Computed values

Ti3TaIn2 (space group #123); r2SCAN+rVV10 (remark: the magnetic order is undecided); largest atomic moment 0.50 μB; magnetisation 0.00 T; size of the spin polarisation at Fermi level 0.00 %; lead of parallel spins over the best other order -3 meV per magnetic atom
Ba2NpNbO6 (space group #12); DFT-r2SCAN (remark: the magnetic order is undecided); largest atomic moment 3.16 μB; magnetisation 0.30 T; size of the spin polarisation at Fermi level 100 %; lead of parallel spins over the best other order 2 meV per magnetic atom
Cu5FeO8 (space group #216); r2SCAN+U+rVV10; largest atomic moment 3.71 μB; magnetisation 0.25 T; lead of parallel spins over the best other order -89 meV per magnetic atom
MgIrO4 (space group #13); DFT-PBEsol; largest atomic moment 0.48 μB; magnetisation 0.00 T; size of the spin polarisation at Fermi level 0.00 %; lead of parallel spins over the best other order -15 meV per magnetic atom
Ce3Zn4Si4 (space group #71); DFT-r2SCAN (remark: the magnetic order is undecided); largest atomic moment 0.97 μB; magnetisation 0.16 T; size of the spin polarisation at Fermi level 30 %
Li4Co3Ti3Nb2O16 (space group #8); DFT-r2SCAN; largest atomic moment 2.53 μB; magnetisation 0.00 T; lead of parallel spins over the best other order -14 meV per magnetic atom
RhB12S11O54 (space group #1); r2SCAN+rVV10 (remark: the magnetic order is undecided); largest atomic moment 0.30 μB; magnetisation 0.01 T; lead of parallel spins over the best other order 0.0 meV per magnetic atom
Sr2GdMoO6 (space group #14); r2SCAN+U; largest atomic moment 6.83 μB; magnetisation 0.00 T; lead of parallel spins over the best other order -5 meV per magnetic atom
AuHf7O16 (space group P1); DFT-r2SCAN (remark: the magnetic order is undecided); largest atomic moment 0.37 μB; magnetisation 0.04 T; lead of parallel spins over the best other order -1 meV per magnetic atom
TmFe4Si2 (space group #58); DFT-r2SCAN (remark: 4f moments left out; the magnetic order is undecided); largest atomic moment 2.53 μB; magnetisation 1.08 T; size of the spin polarisation at Fermi level 33 %; lead of parallel spins over the best other order 1 meV per magnetic atom
ZrFe4Al8 (space group #139); DFT-r2SCAN; largest atomic moment 1.89 μB; magnetisation 0.40 T; size of the spin polarisation at Fermi level 8 %; lead of parallel spins over the best other order 14 meV per magnetic atom
CeZnGe (space group P63/mmc); DFT-r2SCAN (remark: the magnetic order is undecided); largest atomic moment 1.05 μB; magnetisation 0.00 T; size of the spin polarisation at Fermi level 0.00 %; lead of parallel spins over the best other order 0.0 meV per magnetic atom
α-VIr; DFT-r2SCAN (remark: the magnetic order is undecided); largest atomic moment 0.28 μB; magnetisation 0.00 T; size of the spin polarisation at Fermi level 0.00 %; lead of parallel spins over the best other order -1 meV per magnetic atom
Ag2RuBr6 (space group #148); r2SCAN+rVV10; largest atomic moment 1.08 μB; magnetisation 0.10 T; size of the spin polarisation at Fermi level 100 %; lead of parallel spins over the best other order 6 meV per magnetic atom
Mn2Co (space group #139); DFT-r2SCAN; largest atomic moment 3.40 μB; magnetisation 0.00 T; size of the spin polarisation at Fermi level 0.00 %; lead of parallel spins over the best other order -183 meV per magnetic atom
MnGa7Si8O28 (space group #1); DFT-r2SCAN (remark: the magnetic order is undecided); largest atomic moment 3.16 μB; magnetisation 0.10 T; lead of parallel spins over the best other order 0.0 meV per magnetic atom
DyMn2SiC (space group Cmcm); DFT-r2SCAN (remark: 4f moments left out); largest atomic moment 2.22 μB; magnetisation 0.00 T; size of the spin polarisation at Fermi level 0.00 %; lead of parallel spins over the best other order -22 meV per magnetic atom
Ba2YCu3O7 (space group Pmmm); r2SCAN+rVV10; largest atomic moment 0.40 μB; magnetisation 0.00 T; size of the spin polarisation at Fermi level 0.00 %; lead of parallel spins over the best other order -25 meV per magnetic atom
double perovskite barium manganese tungstate; DFT-HSE06; largest atomic moment 4.25 μB; magnetisation 0.00 T; lead of parallel spins over the best other order -8 meV per magnetic atom; vs expt.: ordered moment = 4.5 μB (cubic double perovskite, for Mn, 2 K, neutron powder diffraction)
V2Fe3Pt3 (space group #123); DFT-r2SCAN (remark: the magnetic order is undecided); largest atomic moment 3.09 μB; magnetisation 0.00 T; size of the spin polarisation at Fermi level 0.00 %; lead of parallel spins over the best other order -4 meV per magnetic atom
TlU3O9 (space group P6/mmm); DFT-r2SCAN (remark: the magnetic order is undecided); largest atomic moment 0.29 μB; magnetisation 0.05 T; size of the spin polarisation at Fermi level 100 %; lead of parallel spins over the best other order 0.0 meV per magnetic atom
Mn5Al2Si (space group #139); DFT-r2SCAN; largest atomic moment 3.54 μB; magnetisation 0.00 T; size of the spin polarisation at Fermi level 0.00 %; lead of parallel spins over the best other order -90 meV per magnetic atom
Ba24CrZr5O36 (space group #2); DFT-r2SCAN (remark: the magnetic order is undecided); largest atomic moment 1.70 μB; magnetisation 0.02 T; lead of parallel spins over the best other order 0.0 meV per magnetic atom
BeHfTe (space group #129); r2SCAN+rVV10; largest atomic moment 0.35 μB; magnetisation 0.00 T; size of the spin polarisation at Fermi level 0.00 %; lead of parallel spins over the best other order -6 meV per magnetic atom